RS-DDH gives a neutral interstitial H atom in rocksalt strontium monosulfide (32-atom cell) (remark: doubtful) a calculated largest energy gap near the Fermi level of 2.306 eV. In the lab, undoped SrS (Fm-3m) shows a band gap of 4.32 eV (an indirect gap, at an unstated temperature). rSCAN predicts that Ga2In3As3Sb2 [F222, #22] has a calculated bandgap of 0.00 eV. r2SCAN+D3(BJ)+SOC gives the (010) surface of HfNb2Sn [P21/m] (5.4 Å film) a DOS within ~0.2 eV of E_F of 1.093 states/eV per atom. r2SCAN+SOC predicts that a substitutional P impurity at the Sb site in famatinite Cu3SbS4 (1 in 4) (remark: doubtful: it includes the strain energy of another functional's geometry) has a substitution energy E_sub of -0.18 eV. r2SCAN predicts that a neutral interstitial Li atom in W2SSe3 [Imm2, #44] (24-atom cell, from the pure elements) (remark: doubtful: it includes the strain energy of another functional's geometry) has a ΔE_f of -0.14 eV. HSE06 predicts that a substitutional Mn impurity at the Ag site in AgBaTeF [P4/nmm, #129] (1 in 8) (remark: doubtful: it includes the strain energy of another functional's geometry) has a substitution energy E_sub of 0.97 eV. PBEsol predicts that a substitutional vanadium impurity at the Ru site in Ru2Al3 intermetallic [I4/mmm, #139] (1 in 10) has a substitution energy E_sub of 1.49 eV. HSE12s predicts that the (010) surface of MgRhSi2 [Cmcm] (13.4 Å film) has a DOS within ~0.2 eV of E_F of 0.234 states/eV per atom. rVV10 predicts that WMoNb2V4Te16 [Amm2, #38] has a crystal density of 6.975 g/cm³, an avg. NN distance r_NN of 2.761 Å, a unit cell dimension a of 13.88 Å, a lattice constant b of 7.328 Å, a unit-cell parameter c of 12.69 Å and an average distance from Mo to its 6 nearest neighbors of 2.793 Å. PBEsol predicts that MnRh3Ga2 [P-3m1] has an elastic tensor component C13 of 138.7 GPa, an elastic tensor component C33 of 354.5 GPa, an elastic tensor component C44 of 86.53 GPa, a highest spin magnetic moment among all atomic sites of 3.627 μB, a polycrystalline Poisson's ratio ν (Hill average) of 0.308 and a polycrystalline P-wave velocity of 5.676 km s⁻¹. AM05 gives a substitutional Pb impurity at the Al site (next to 6 Al, 3 Hf and 3 Nb) in Hf3NbAl2C2 (hafnium niobium aluminum carbide) [P3m1, #156] (1 in 8) a DOS within ~0.4 eV of E_F of 0.326 states/eV per atom. HSE06 gives TiTa5Al2C4 (titanium tantalum aluminum carbide) [P-3m1, #164] an elastic tensor component C33 of 393.0 GPa, an elastic tensor component C44 of 180.8 GPa and a polycrystalline Poisson's ratio ν (Hill average) of 0.215. PBEsol gives a substitutional Ga impurity at the Hg site in SnHgCu2S2Te2 [Fmm2, #42] (1 in 4) a substitution energy E_sub of -0.47 eV. BEEF-vdW predicts that the (110) facet of Ni3Fe intermetallic [P4/mmm, #123] (5.2 Å film) has a calculated bandgap of 0.00 eV. r2SCAN+D3(BJ) predicts that an atomically thin sheet of TiGeTe6 [C2/m, #12] (1 layer) has a calculated lowest direct band-gap energy E_dir of 0.611 eV. rev-vdW-DF2 predicts that an atomically thin sheet of AlNaP2Se6 has an electron affinity (EA) of 4.13 eV.